First-principles data

ordered InP0.5Sb0.5 (I-42d, #122) by r2SCAN meta-GGA → lowest optical phonon at the zone centre (negative if imaginary) 50.50 cm⁻¹, mean lattice thermal conductivity at 300 K 14.11 W/(m K), lattice thermal conductivity across the c axis at 300 K 14.25 W/(m K), lattice thermal conductivity along the c axis at 300 K 13.83 W/(m K), mean lattice thermal conductivity at 300 K with a single isotope of each element 14.18 W/(m K)
AgCdIrH6 (F-43m) by r2SCAN meta-GGA (remark: without LO-TO splitting) → top optical phonon 2125 cm⁻¹
BaNa4P2 (R-3m, #166), cell parameters taken from Na4BaAs2 by r2SCAN meta-GGA → calculated smallest direct gap 1.260 eV
Ta2LuLaO8 (C2, #5) by WC (remark: doubtful: it includes the strain energy of another functional's geometry) → energy of formation -3.34 eV per atom
GaZnMg6 (I4/mmm, #139) by SevenNet-0 (machine-learned potential) → energy of formation -0.05 eV per atom
CuHfN2 (P3m1) by HSE06 hybrid DFT → lowest optical phonon at the zone centre (negative if imaginary) 71.79 cm⁻¹
Zr3NbPd2 (P4/mmm) by r2SCAN-L → density of states within about 0.2 eV of the Fermi level 1.183 states/eV per atom
SnHgAgCuS4 (I-4, #82), +2.25% biaxial strain parallel to (001) by DFT-LDA → lowest optical phonon at the zone centre (negative if imaginary) 33.74 cm⁻¹
LuZrGe4 (Pm) by PET-OMAD-S (machine-learned potential) (remark: without LO-TO splitting) → top optical phonon 243 cm⁻¹
ordered Mg0.25Zn0.75O (Cmmm, #65), -3.6% [100] uniaxial strain, lateral dimensions fixed by RS-DDH → calculated smallest direct gap 3.785 eV [lab value: Mg0.25Zn0.75O (alloy, P63mc): band gap 3.83 eV (film, optical absorption)]
B11 CuTi by WC → calculated band gap 0.00 eV
Sr3BrCl5 (Amm2, #38) by PET-OMat-S (machine-learned potential) → bulk modulus 24 GPa
WCr3Sb8 (P422, #89) by SCAN → density of states within about 0.4 eV of the Fermi level 0.527 states/eV per atom, spin polarisation near the Fermi level 21.95 %, largest spin moment on one atom 3.794 μB
Hf3S5Te (R3) by MN12-L → mean electron mass 0.60 electron masses
Al2Ga3N4P (R3m, #160), +0.5% biaxial strain parallel to (10-10) by DFT (PBEsol) → lowest optical phonon at the zone centre (negative if imaginary) 64.27 cm⁻¹
Sr2CdB2O6 (C2/m) by SCAN → mean electron mass 0.46 electron masses
Ca3MgSr2Ba6 (Imm2, #44) by HSE12 → calculated band gap 0.00 eV
RhLaP (I4_1md, #109), uniaxial strain ε = -0.8% along [110] by optB88-vdW → volume 21.0 Å³ per atom
ordered In0.75Al0.25P (Pm, #6) by evGW0@r2SCAN → calculated smallest direct gap 2.043 eV [lab value: In0.75Al0.25P (alloy, P63mc): band gap 2.05 eV (nanostructure, 300 K, cathodoluminescence)]
NaIBr2 (R-3m, #166) by HSE06 hybrid DFT → calculated band gap 2.19 eV
lanthanum nitride (LaN) (F-43m, #216) by r2SCAN meta-GGA → mean lattice thermal conductivity at 300 K 35.25 W/(m K), mean lattice thermal conductivity at 300 K with a single isotope of each element 35.26 W/(m K)
Mg3Mn2HgSe6 (P3m1), on the lattice of Mg3Mn2HgS6 by HSE06 hybrid DFT → largest spin moment on one atom 4.474 μB
CuLuYO2 (I4mm, #107) by MACE-MPA-0 (machine-learned potential) → volume 18.0 Å³ per atom
CdHgS2 (P3m1) by DFT-LDA (remark: doubtful: the gap is so narrow that the bands may be crossed or inverted) → calculated band gap 0.06 eV